Sr2SnS4 (Ama2): calculated and measured properties

### Volume
| source | value | notes |
|---|---|---|
| MACE-MPA-0 (machine-learned potential) | 27.6 Å³/atom | calculated |
| BEEF-vdW | 28.27 Å³/atom | calculated |
| r2SCAN+SOC | 27.33 Å³/atom | calculated |
| HSEsol | 26.28 Å³/atom | calculated |
| HISS | 27.1 Å³/atom | calculated |
| PET-OMAD-S (machine-learned potential) | 26.18 Å³/atom | calculated |
| PBEsol | 26.24 Å³/atom | calculated |
| r2SCAN+rVV10 | 26.73 Å³/atom | calculated |
| PET-MAD-S 1.6 (machine-learned potential) | 27.22 Å³/atom | calculated |
| r²SCAN | 27.34 Å³/atom | calculated |
| PBE | 27.74 Å³/atom | calculated |
| HSE06 | 27.4 Å³/atom | calculated |
| expt. | 26.61 Å³/atom | diffraction |